Simulation summary

TaV2MoCN3 [P3m1]
functional: r2SCAN meta-GGA
D(EF): 0.257 states/eV per atom

YNb [R-3m]
functional: DFT (PBEsol)
D(EF): 1.227 states/eV per atom
Fermi-surface average of vF: 4.713 10⁵ m/s
structural energy difference relative to the P-6m2 form: 2.46 meV/atom

AuAgHg2 [#25], -2.25% (001) biaxial strain
functional: DFT (PBEsol)
D(EF): 0.321 states/eV per atom
average of the two in-plane principal stresses (tension taken as positive): -2.064 GPa

Ni2Fe3 [#71]
functional: DFT (PBE)
D(EF): 0.889 states/eV per atom
spin polarization ratio near the Fermi energy: -63.99 %
largest on-site spin moment: 2.618 Bohr magnetons
experimental value: Fe0.6Ni0.4 (alloy, Fm-3m): ordered moment 2.44 μB (polycrystal, for Fe, 298 K, disordered, neutron scattering)

Gd2Au2GaBi [#187]
functional: DFT (PBE)
D(EF): 0.600 states/eV per atom
spin polarization ratio near the Fermi energy: -18.26 %
largest on-site spin moment: 7.001 Bohr magnetons

Sn2Si3Ge4C [P3m1], at 4 GPa
functional: DFT (PBE)
remark: doubtful: the k-mesh, or the interpolation on it, may be too coarse
D(EF): 0.264 states/eV per atom

MgSn3 [P63/mmc]
functional: r2SCAN+SOC
D(EF): 0.545 states/eV per atom

β-cobalt metal
functional: DFT (PBEsol)
D(EF): 1.185 states/eV per atom
Fermi-surface average of vF: 3.748 10⁵ m/s
spin polarization ratio near the Fermi energy: -74.70 %
G_Hill: 116.9 GPa
polycrystalline Young's modulus (Hill): 302.2 GPa
C44: 167.1 GPa
experimental value: Young's modulus 199.7 GPa (β (fcc), 298 K), C44 92 GPa (298 K); Co (P63/mmc): shear modulus 76.5 GPa

L12 MnNi3 [#221], -0.5% (111) biaxial strain
functional: r2SCAN meta-GGA
D(EF): 0.418 states/eV per atom
Fermi-surface average of vF: 4.632 10⁵ m/s
spin polarization ratio near the Fermi energy: -22.01 %
largest on-site spin moment: 3.450 Bohr magnetons
experimental value: unstrained MnNi3 (Cu3Au type, ordered, Pm-3m): ordered moment 3.18 μB (for Mn, 298 K, neutron diffraction)

zirconium(I) chloride (ZrCl) [#186]
functional: DFT (PBEsol)
D(EF): 1.285 states/eV per atom
Fermi-surface average of vF: 2.642 10⁵ m/s

niobium digermanide (NbGe2) [#139], MoSi2-type before relaxation
functional: DFT (PBEsol)
D(EF): 0.311 states/eV per atom
Fermi-surface average of vF: 7.115 10⁵ m/s

HfMoP2 [#44], uniaxial strain ε = -1.2% along [100]
functional: DFT (PBE)
D(EF): 0.161 states/eV per atom
Fermi-surface average of vF: 3.174 10⁵ m/s
E_strained − E_unstrained: 1.703 meV/atom
stress along the uniaxial loading direction (positive for tension): -2.644 GPa